AgBiCl6Cs2 double perovskite (space group Fm-3m, no. 225) was studied in PBE0, where its formation enthalpy equals -1.46 eV atom⁻¹. Within r2SCAN+rVV10, corrected for spin-orbit coupling, Bi2O2Se (space group I4/mmm, no. 139) is found to have a formation enthalpy of -0.94 eV atom⁻¹. Experiment gives it a formation enthalpy of -437.7 kJ/mol (298 K, temperature dependence of measured decomposition pressure). perovskite CaO3Sn was studied in revPBE, where its compression modulus equals 134 GPa. Experimentally, it has a bulk modulus of 163 GPa (GdFeO3-type perovskite, isothermal, from high-pressure compression). diopside (CaMgO6Si2) (space group C2/c, no. 15) was studied in HSE06, where its εs equals 8.1. When it is measured, the static permittivity is 8.02 (diopside, 298 K). Within BEEF-vdW, AuSe (space group C2/m) is found to have a formation enthalpy of -0.10 eV atom⁻¹. As measured, it has a formation enthalpy of -7.95 kJ/mol (powder, 298.15 K, Knudsen effusion vapour pressure). FeMo2O8Rb (space group P-3m1, no. 164) was studied in r2SCAN+D4 (remark: the highest polar mode's), where its TO(Γ) frequency equals 968 cm⁻¹. Within HISS, Magnéli phase O7Ti4 (on the r2SCAN+U structure) is found to have a calculated electronic band gap of 2.11 eV. Measurements on O7Ti4 (phase not stated) find an optical gap of 0.25 eV (low-temperature phase, absorption onset near 5 um, optical absorption onset). Within DD-RSH-CAM with spin-orbit coupling, GeIn2Li2Se6 (space group Cc, no. 9) (on the r2SCAN+rVV10 structure) is found to have a calculated lowest direct bandgap of 2.60 eV. In experiments on it, the band gap is 2.3 eV. La3LuSe6 (space group Pnnm, no. 58) was studied in PBE+D3, where its formation enthalpy equals -2.03 eV atom⁻¹. Within r2SCAN+rVV10, B20 MnSi (space group P2_13, no. 198) is found to have a μ_spin(Mn) of 2.18 μ_B. In experiments on it, the ordered moment is 0.4 μB (cubic B20, for Mn, helimagnetic ordered state). half-Heusler CoSnTi was studied in vdW-DF2, where its mean atomic volume equals 18.8 Å³/atom. Experiment gives CoSnTi (F-43m) a volume of 18.08 Å³/atom (diffraction). M-type hexaferrite BaFe12O19 was studied in r2SCAN+U (remark: with HSE06's ε∞), where its highest zone-center phonon frequency with LO-TO splitting equals 717 cm⁻¹. Ba5O15Ta4 (space group P-3m1, no. 164) was studied in HSE06+D3, where its εs equals 32.4. When it is measured, the static permittivity is 28 (ceramic, at 5.55 GHz). rhombohedral BiI3 (on the r2SCAN+rVV10 structure) was studied in B3LYP (remark: it relaxed far from the starting structure), where its calculated electronic band gap equals 3.45 eV. Experimentally, it has an optical gap of 1.67 eV (rhombohedral R-3, single crystal). β-K2SO4-type O4SeTl2 was studied in optB88-vdW, where its elastic stiffness c33 equals 38.3 GPa, its elastic stiffness c44 equals 4.3 GPa and its elastic stiffness c66 equals 10.5 GPa. C15 Co2Hf (space group Fd-3m, no. 227) was studied in revPBE+D3, where its length of lattice vector a equals 6.793 Å. Measurements on Co2Hf (Fd-3m) find a = 6.918 Å (C15 Cu2Mg type).